Computed values

[GGA-PBEsol] Be (space group No. 194) (remark: doubtful): ρ(300 K) = 3.5 μΩ-cm; vs experiment: resistivity 4 μΩ cm (hexagonal)
[GGA-PBEsol] HfNbN (space group P4/nmm), on the lattice of TaNbN: ρ(300 K) = 57.3 μΩ-cm
[GGA-PBEsol] Pd2AgSn (space group No. 187), in the Au2AgSn lattice: ρ(300 K) = 11.8 μΩ-cm
[GGA-PBEsol] fluorite-type LaH2 (space group No. 225), (001) biaxial strain, ε_∥ = +3%, ε_⊥ = 0: ρ(300 K) = 18.6 μΩ-cm; vs experiment: unstrained LaH2 (Fm-3m): resistivity 30 μΩ cm (295 K)
[GGA-PBEsol] Nb2MoCN2 (space group P3m1): ρ(300 K) = 30.7 μΩ-cm
[r²SCAN] B2 TiRu (space group Pm-3m): ρ(300 K) = 5.3 μΩ-cm
[r²SCAN] α-Ta2C (space group P-3m1): ρ(300 K) = 14.0 μΩ-cm; vs experiment: resistivity 49 μΩ cm (293 K)
[GGA-PBEsol] HfWC2 (space group No. 164): ρ(300 K) = 55.9 μΩ-cm
[GGA-PBEsol] W2AgPt (space group No. 25): ρ(300 K) = 20.7 μΩ-cm
[GGA-PBEsol] ZrGa3 (space group No. 139), in the TiGa3 lattice: ρ(300 K) = 9.8 μΩ-cm
[GGA-PBEsol] CaGe2 (space group No. 166), in the CaSi2 lattice: ρ(300 K) = 39.7 μΩ-cm
[GGA-PBEsol] L1₁-ordered PtCu, under biaxial strain of +2% in the (0001) plane: ρ(300 K) = 3.7 μΩ-cm
[r²SCAN] fcc Ti, at 12 GPa: ρ(300 K) = 32.8 μΩ-cm; vs experiment: Ti (phase not stated) at ambient pressure: resistivity 42 μΩ cm (273 K, bulk metal)
[r²SCAN] anti-NiAs-type NbN, under biaxial strain of -2.4% in the (0001) plane: ρ(300 K) = 17.9 μΩ-cm; vs experiment: unstrained NbN (cubic, Fm-3m): resistivity 58 μΩ cm
[r²SCAN] hexagonal NiSe (space group P63/mmc): ρ(300 K) = 31.6 μΩ-cm
[GGA-PBEsol] rocksalt TiN (space group No. 225), +2% [111] uniaxial strain: ρ(300 K) = 15.0 μΩ-cm; vs experiment: unstrained TiN (Fm-3m): resistivity 21.7 μΩ cm (bulk)
[r²SCAN] CsCl-type ScAg: ρ(300 K) = 19.2 μΩ-cm
[GGA-PBEsol] AlB2-type VB2: ρ(300 K) = 7.6 μΩ-cm; vs experiment: resistivity 13 μΩ cm
[r²SCAN] Sc3InB (space group No. 221), in the Sc3InN lattice: ρ(300 K) = 77.9 μΩ-cm
[r²SCAN] AlB2-type TiB2 (space group No. 191): ρ(300 K) = 6.9 μΩ-cm; vs experiment: resistivity 9 μΩ cm (C32 hexagonal)
[GGA-PBEsol] BaAlSi (space group No. 187), in the BaAlGe lattice (remark: doubtful): ρ(300 K) = 74.4 μΩ-cm
[r²SCAN] purple plague (AuAl2), at 2.5 GPa: ρ(300 K) = 5.7 μΩ-cm; vs experiment: AuAl2 (face-centred cubic, Fm-3m) at ambient pressure: resistivity 7.9 μΩ cm
[GGA-PBEsol] rock-salt HfN (space group Fm-3m), +3% uniaxial strain along [001]: ρ(300 K) = 12.8 μΩ-cm; vs experiment: unstrained HfN (cubic, Fm-3m): resistivity 33 μΩ cm (298 K)
[GGA-PBEsol] RhCuAl2 (space group No. 123): ρ(300 K) = 10.4 μΩ-cm